First-principles data

Crystal; Symmetry; Method; Result; experiment
KPd2Pb2; C2/m, monoclinic; r2SCAN; "energy width of the hyperbolic regime 0.00 eV; chroma √(a*² + b*²) 2; L* value 76; a* (redness/greenness) 2; CIE b* -1; lowest plasma energy Ep over electric-field directions 3.41 eV"; -
Y6P5; C2/m; r2SCAN; "G 55 GPa; E-modulus 134 GPa"; -
LaCdSbO; P4/nmm, tetragonal; HSE06; calculated energy band gap 1.33 eV; -
Ca3Ge2P4; P2_1/c, monoclinic; r2SCAN; V/N 22.7 Å^3/atom; volume 22.60 Å³/atom (diffraction)
Ag2ZnSiTe4; I-4, tetragonal; HSE06; "κ_lat (a axis, 300 K, HSE06 BTE) 1.41 W m⁻¹ K⁻¹; lattice thermal conductivity along the b axis at room temperature from the Boltzmann transport equation with HSE06 1.41 W m⁻¹ K⁻¹; BTE-predicted c-direction phonon thermal conductivity κph at room temperature in HSE06 1.39 W m⁻¹ K⁻¹; phonon mean free path at 50% cumulative lattice thermal conductivity at room temperature (BTE, HSE06) 76.0 nm; HSE06-BTE average κ_lat at room temperature with no isotope scattering 1.42 W m⁻¹ K⁻¹; τ_4ph⁻¹/τ_tot⁻¹ for heat-carrying phonons at room temperature (HSE06, Boltzmann equation) 20.9 %"; -
AuCrSe2; R-3m; r2SCAN; "G 24 GPa; E-modulus 64 GPa"; -
Bi3ScSe6; R-3, rhombohedral; r2SCAN+rVV10; calculated energy band gap 1.46 eV; -
Zn3InO4; I-42m, tetragonal; r2SCAN; r2SCAN electron-phonon resistivity at room temperature in the lowest-resistivity direction, including any SOC correction 39.07 uOhm cm; -
SrPd; Cmcm; anisotropic Eliashberg theory in r2SCAN; anisotropic Migdal–Eliashberg critical temperature Tc (r²SCAN, SOC-corrected where applicable) 0.0 K; -
Li2SrGeTe4; I-42m, tetragonal; r2SCAN+rVV10; V/N 30.1 Å^3/atom; -
Ba3Mg4Sn4; Immm; r2SCAN; "ρ 4.84 g/cm³; E_hull (compound itself excluded from the hull) 25 meV/atom; cohesive energy (E_coh) 2.97 eV atom⁻¹; electronic density of states at the Fermi level N(EF) 0.11 per eV per atom"; -
wurtzite AlN; P63mc; DD-r2SCANH; calculated energy band gap 6.65 eV; band gap 6.2 eV (2H, direct)